Computed values

compound	space group	case	functional	remark	result	experiment
HfGeSiN₄	No. 8	-	optB88-vdW	-	formation energy -0.9 eV/atom	-
ScGa2AlN4	P3m1	+1.2% biaxial strain in the (0001) plane	PBE	-	mean electron effective mass 0.22 m_e	-
BAlP₂	No. 115	-	PBE	doubtful	mean electronic relative permittivity 9.882	-
LaPtIn	P-62m	-	PBE	-	density 10.20 g/cm³; mean distance to the nearest neighbour 2.975 Å; lattice constant a 7.763 Å; lattice constant c 4.199 Å; mean distance from the Pt site to its 9 nearest neighbours 3.047 Å	a = 7.699, c = 4.133 Å (hexagonal ZrNiAl-type, 300 K, powder XRD)
PdNi	No. 166	+2% biaxial strain parallel to (0001), zero out-of-plane strain	LDA	-	net magnetic moment 0.5 μB/atom	-
KLaZr2O6	P4/mmm	-	PBE	-	mean electron effective mass 0.56 m_e	-
Mn4PtNi5	P4/mmm	-	PET-OMat-S (machine-learned potential)	-	volume 12 Å³/atom	-
VFe3N	P4/mmm	-1% biaxial strain in the (110) plane	MACE-MPA-0 (machine-learned potential)	-	energy relative to the unstrained cell 2.914 meV/atom; mean in-plane stress, positive in tension -4.354 GPa	-
cubic BZO	No. 221	under an applied pressure of 5 GPa	PBEsol	-	volume 14 Å³/atom	BaZrO3 (Pm-3m) at ambient pressure: volume = 14.73 Å³/atom (diffraction)
SnGe₂SiO₈	No. 12	uniaxial [001] strain of +1%	PBEsol	-	volume 10 Å³/atom	-
Na₂BiSbO₆	No. 146	-0.5% (0001) biaxial strain	PBE	-	volume 14 Å³/atom	-
SnWS3Se	P3m1	+1% biaxial strain in the (0001) plane	rVV10	-	theoretical band gap 0.0 eV	-
BaSn₂Bi₂	No. 164	-	PET-OMat-S (machine-learned potential)	-	formation energy -0.3 eV/atom	-
Ni₃Ag₃Sn₂	No. 115	-3% (110) biaxial strain	PBEsol+SOC	-	density of states within about 0.2 eV of the Fermi level 0.549 states/eV per atom	-
Mn₂ZnCoGe₂	No. 187	-	LDA	-	net magnetic moment 0.8 μB/atom	-
Sb₂Te₃ (antimony(III) telluride)	-	atomically thin sheet	HSE06@PBE	-	theoretical band gap 1.2 eV	-